First-principles data

According to PBEsol, epsilon-Au3In has a density of states N(E) averaged over approximately EF ± 0.4 eV of 0.306 states/eV per atom.

According to MACE-MPA-0 (machine-learned potential), ScZnAlO4 (R3m) has a GH of 22.37 GPa, a polycrystalline Young's modulus (Hill) of 63.90 GPa, an elastic stiffness c11 of 196.0 GPa, an elastic stiffness c12 of 176.4 GPa, an elastic stiffness c13 of 82.30 GPa and an elastic stiffness c33 of 264.8 GPa.

According to HSE06, Ge3Sb2Se2STe3 (Cm, No. 8) (remark: doubtful: it includes the strain energy of another functional's geometry) has an excess enthalpy over a mechanical mixture of Cm Ge3Sb2Se3Te3 and Cm Ge3Sb2S3Te3 of 7.905 meV atom⁻¹.

According to PBEsol, a La_Mg center (site 1 of 2) in MgZn2O3 (Cm, No. 8) (1 in 6) has a substitution energy of -0.12 eV.

At the PBEsol level, the (100) facet of In2GaAs3 (Imm2, No. 44) (8.4 Å film) shows a calculated minimum direct band gap of 0.942 eV.

According to PBE+D3(BJ)+SOC, La3In (Fm-3m, No. 225) has a density of states N(E) averaged over approximately EF ± 0.4 eV of 1.727 states/eV per atom.

According to r2SCAN, the (001) facet of lithium aluminate (P4_12_12, No. 92) (9.4 Å film) has an IP of 6.62 eV.

According to r²SCAN+D3(BJ), a sheet of BiSbTe3 (C2/m, No. 12) (2 layers) has an EA of 4.29 eV.

At the MACE-MPA-0 (machine-learned potential) level, In3Ga3As2P4 (Cm, No. 8) shows a GH of 30.62 GPa, a polycrystalline Young's modulus (Hill) of 79.44 GPa, a maximum zone-centre vibrational frequency of the computational cell of 340.4 cm⁻¹ and an excess enthalpy over a mechanical mixture of R3m InGaAs2 and R3m InGaP2 of -5.325 meV atom⁻¹.

At the r2SCAN level, InGa5P6 (P3m1, No. 156) shows a calculated maximum gap around the Fermi energy of 1.212 eV and a calculated occupied-unoccupied gap of 1.212 eV.

According to PBE, the (010) facet of Sc2Pt3Si2 (Pbam, No. 55) (13.0 Å film) (remark: doubtful: it includes the strain energy of another functional's geometry) has a surface energy per unit area of 1.90 J m⁻².

According to HSEsol, Cl substituting for S in a sheet of MoS2 (12.5% Cl) (remark: doubtful) has an electron work function of 4.14 eV.

At the r2SCAN level, Pt4Bi3Sb5 (R3, No. 146) shows a volumetric mass density of 11.62 g/cc, a mean nearest-neighbour distance of 2.716 Å, an a-axis lattice constant of 9.287 Å, a unit cell dimension c of 11.57 Å, an average nearest-neighbor distance around Bi (CN = 4) of 2.822 Å and an average nearest-neighbor distance around Sb (CN = 4) of 2.747 Å.

At the r2SCAN level, the (110) facet of ScInN2 (P4/mmm, No. 123) (11.4 Å film) (remark: doubtful: it includes the strain energy of another functional's geometry) shows a surface energy per unit area of 1.08 J m⁻².

According to PBEsol, LiCuClBr (P3m1) has a GH of 9.07 GPa, a polycrystalline Young's modulus (Hill) of 25.17 GPa, an elastic stiffness c11 of 54.16 GPa, an elastic stiffness c12 of 33.86 GPa and an elastic stiffness c13 of 25.91 GPa.

According to r2SCAN, a V_Al^0 center in AlB3P2Sb2 (Cmm2, No. 35) (32-atom cell, from the pure elements) has an E_form of 0.76 eV.

According to HSE06@PBE, the (0001) facet of rhombohedral indium oxide (14.6 Å film) has a calculated minimum direct band gap of 2.661 eV. In the lab, bulk In2O3 (cubic bixbyite, Ia-3) shows a band gap of 2.7 eV (single crystal, photoemission).

At the PBE level, Sc2TiSiO7 (Cm, No. 8) shows an E_f of -3.23 eV/atom.

According to PBE, a V_Mg^0 center in wurtzite magnesium oxide (36-atom cell) has a net spin magnetization integrated over the cell of 2 μ_B and a largest on-site spin moment of 0.414 μ_B.

According to GLLB-SC, Sb2SeTe2 (Pm, No. 6) has a calculated minimum direct band gap of 0.242 eV. Experiment gives Sb2SeTe2 (alloy, R-3m) a band gap of 0.24 eV (300 K, infrared transmission).

According to MACE-MPA-0+D3(BJ) (machine-learned potential), rock-salt ZnO (Fm-3m) has a volume per atom of 10.0 Å³/atom. When ZnO (P63mc) is measured, the volume is 11.90 Å³/atom (293 K, diffraction).

According to LDA, CuSn3O4 (P4mm, No. 99) (remark: doubtful) has a density of states N(E) averaged over approximately EF ± 0.4 eV of 0.191 states/eV per atom.

At the PET-MAD-S 1.6 (machine-learned potential) level, In2AlP2As (P3m1, No. 156) shows a volume per atom of 24.8 Å³/atom.

According to LDA, a sheet of 4H-gallium selenide (3 layers) has an IP of 5.53 eV. As measured, GaSe (phase not stated) has an ionisation energy of 5.4 eV.

According to PBEsol, manganese sulfide (R-3m, No. 166) has a largest on-site spin moment of 4.487 μ_B. In the lab, MnS (α, Fm-3m) shows an ordered moment of 5 μB (for Mn, low temperature, neutron diffraction).

According to LDA, the (11-20) surface of wurtzite MgTe (P63mc) (11.4 Å film) has an IP of 6.04 eV.

According to rev-vdW-DF2, a Te_Se center (next to 3 W) in WCrSe4 (P-6m2, No. 187) (1 in 16) has an a-axis lattice constant of 3.268 Å, a unit cell dimension c of 13.01 Å, an average distance from the impurity site to the 3 nearest atoms of 2.714 Å and a relative change in volume per atom of 1.674 %.

At the PBEsol level, the (001) facet of Co2Cu3 (Immm, No. 71) (6.3 Å film) shows a surface energy per unit area of 3.25 J m⁻².

At the PET-OMAD-S (machine-learned potential) level, the (010) facet of HfZr2MoC4 (Cm, No. 8) (6.5 Å film) shows a surface energy per unit area of 3.08 J m⁻².

At the r2SCAN level, a sheet of 1T-HfSe2 (P-3m1) (3 layers) shows an IP of 5.78 eV.

At the PBE level, the (001) facet of tetragonal barium peroxide (13.7 Å film) shows a calculated bandgap energy of 2.25 eV.

At the HSE06@PBE level, the (11-20) facet of MgCd2ZnS4 (P3m1, No. 156) (8.0 Å film) shows a calculated bandgap energy of 3.28 eV.